Computed values

formula, symmetry, case, method, result, measured
GeSi5C5Sn, "Pmm2, orthorhombic", -, r2SCAN+rVV10, calculated electronic band gap 0.00 eV, -
Zr2Ti3Cr, R-3m, -, PET-OMat-S (machine-learned potential), G_Hill 19.76 GPa; VRH-averaged elastic modulus E 55.60 GPa; single-crystal elastic constant C11 130.7 GPa; single-crystal elastic constant C12 67.89 GPa; single-crystal elastic constant C13 89.98 GPa; single-crystal elastic constant C33 149.9 GPa, -
Fe2CoAl2Ga2, "Fmmm, orthorhombic", -4.5% equibiaxial strain in (001), r2SCAN, unit-cell parameter a 5.432 Å; b-axis length 7.557 Å; length of lattice vector c 8.162 Å; D_calc 7.217 g/cm^3; average nearest-neighbour interatomic distance 2.327 Å; shortest bond length from Fe to its first coordination sphere 2.327 Å, -
2H-niobium disulfide, -, +1% uniaxial deformation along [11-20], r2SCAN+D3(BJ), calculated electronic band gap 0.00 eV, "unstrained NbS2 (P63/mmc): band gap = 0 eV (a metal, no gap)"
KCdCrBr6, P312, +0.5% biaxial strain in the (0001) plane, HSE06, V/N 33.7 Å³ per atom, -
C16H28CuN2O2, C2/c, -1.5% biaxial strain in the (100) plane, Hartree-Fock, net magnetization 0.02 μB per atom, -
Mo4Se3Te5, "Cm, monoclinic", -, r2SCAN+rVV10, ΔEf -0.46 eV per atom, -
As2TeO6, Cmce, -, revM11, calculated minimum direct band gap 7.089 eV; median optical transition energy 14.13 eV, -
Sr2Ag2NiO2Se2, "I4/mmm, tetragonal", -, r2SCAN, unit-cell parameter a 4.086 Å; length of lattice vector c 19.51 Å; D_calc 6.522 g/cm^3; average nearest-neighbour interatomic distance 2.491 Å, a = 4.094 Å (powder)
LiTiIrSn, "F-43m, cubic", -, optPBE-vdW, hole conductivity effective mass (directional harmonic mean) 0.816 m₀; G_Hill 63.47 GPa; VRH-averaged elastic modulus E 165.5 GPa; single-crystal elastic constant C11 191.8 GPa; single-crystal elastic constant C12 114.6 GPa, -
WTa2Al8, "C2/m, monoclinic", -, PET-MAD-S 1.6 (machine-learned potential), ΔEf -0.26 eV per atom, -
CuCr4AlSe8, "F-43m, cubic", -1% uniaxial deformation along [110], PBEsol, net magnetization 0.85 μB per atom, -
Zr2Zn3Al3, "Pmmm, orthorhombic", +1.5% equibiaxial strain in (100), PET-MAD-S 1.6 (machine-learned potential), V/N 16.9 Å³ per atom, -
Li2ReSe3, "R-3c, rhombohedral", -, N12, V/N 16.4 Å³ per atom, -
ZrFeCoGa, "F-43m, cubic", -, LDA, ΔEf -0.48 eV per atom, -
Cu6SnGe, P4/mmm, -, HISS, V/N 13.5 Å³ per atom, -